Calculated properties

When ZrSeS (space group P3m1, #156) is calculated with r2SCAN+rVV10, the total magnetic moment per atom is 0.0 μ_B/atom.

When Rh2LaB2 (space group Fddd, #70) is calculated with r2SCAN meta-GGA, the total magnetic moment per atom is 0.0 μ_B/atom.

When As2Se5 (space group Fdd2, #43) is calculated with diffusion Monte Carlo on cohesion (with LDA's fixed nodes), the DMC cohesive energy is 2.67 eV/atom.

When ThAs (space group Fm-3m) is calculated with r2SCAN+rVV10, the density is 9.46 g/cm³, the cohesive energy per atom is 6.28 eV/atom and the DOS at E_F is 0.638 per eV per atom.

When InBiTe (space group Pnma, #62) is calculated with a photovoltaic cell's simulation (drift-diffusion, with HSE06's gap and AMSET on r2SCAN's bands), the optical-to-electrical conversion efficiency under 520 nm laser irradiation is 1.69 %, the FF (laser, λ = 520 nm) is 41 %, the short-circuit current density J_sc normalized to laser irradiance at 520 nm is 419 mA/W and the open-circuit voltage (V_OC) at a laser wavelength of 520 nm is 0.10 V.

We ran r2SCAN meta-GGA on the (20-21) surface of NiAs-type BiPt and found that its work function is 4.4 eV.

We ran r2SCAN meta-GGA on L12 Mn3Ge and found that its average volume per atom is 14 Å3/atom.

When Al2Mg2Te2Se3 (space group P-3m1, #164) is calculated with HSE06 hybrid DFT, the calculated min. direct gap is 3.01 eV.

When ordered GaAs0.75P0.25 (space group P-43m, #215) is calculated with HSE06 hybrid DFT, the calculated min. direct gap is 1.76 eV. Measurements on GaAs0.75P0.25 (alloy, F-43m) find a band gap of 1.72 eV (film, photoluminescence).

When AcSb (space group Fm-3m, #225) is calculated with r2SCAN+rVV10, the bulk modulus K is 54 GPa.

When Co2SiO4 (space group Pnma) is calculated with r2SCAN+U, the density is 4.70 g/cm³ and the formation energy ΔE_cp relative to the most competing phases is -20 meV/atom. Measurements on it find a density of 4.63 g/cm³ (orthorhombic, 298 K).

We ran r2SCAN+U on CuCr2O4 (space group I41/amd) and found that its density is 5.39 g/cm³ and its formation energy ΔE_cp relative to the most competing phases is 5 meV/atom. Experimentally, it has a density of 5.4 g/cm³ (tetragonal, 298 K).

When Al2V5C3 (space group R-3m, #166) is calculated with r2SCAN meta-GGA, the G is 152 GPa and the Young's modulus of elasticity is 364 GPa.

We ran r2SCAN meta-GGA on SrAgP (space group P63/mmc) and found that its bulk modulus K is 62 GPa.

When the (40-1) surface of Pd2Th3Ge4 (space group C2/m, #12) is calculated with r2SCAN meta-GGA, the surface energy γ is 1.2 J/m².

We ran GGA-PBEsol on HfMnSb2 (space group P-3m1) and found that its calculated bandgap is 0.0 eV.

We ran r2SCAN+U on V7O13 (space group P1, #1) and found that its density is 4.65 g/cm³ and its formation energy ΔE_cp relative to the most competing phases is 0 meV/atom.

We ran HSE06 hybrid DFT on NaScTe2 (space group R-3m) and found that its calculated bandgap is 1.5 eV. Measurements on NaScTe2 (R-3m) find a band gap of 1.2 eV (powder, optical absorption).

We ran r2SCAN meta-GGA on the (011) surface of SnAlCuS4 (space group Imma, #74) and found that its surface energy γ is 0.5 J/m².

When the (11-23) surface of V3PaO6 (space group R3, #146) is calculated with r2SCAN+rVV10 (remark: may be polar), the surface energy γ is 1.8 J/m².

We ran HSE06 hybrid DFT on K4ZnP2 (space group R-3m) and found that its calculated bandgap is 1.6 eV.

When alpha-ThC2 (space group C2/c, #15) is calculated with derived from the RPA on the volume (on r2SCAN's orbitals), the RPA partial density of Th is 8.32 g/cm³.

When ordered Cs0.75Li0.25Pb (space group Cmcm, #63) is calculated with HSE06 hybrid DFT, the calculated min. direct gap is 0.90 eV and the calculated electronic band gap E_g with SOC included is 0.72 eV.

When Sc2PbO2 (space group I4/mmm, #139) is calculated with r2SCAN meta-GGA, the total magnetic moment per atom is 0.0 μ_B/atom.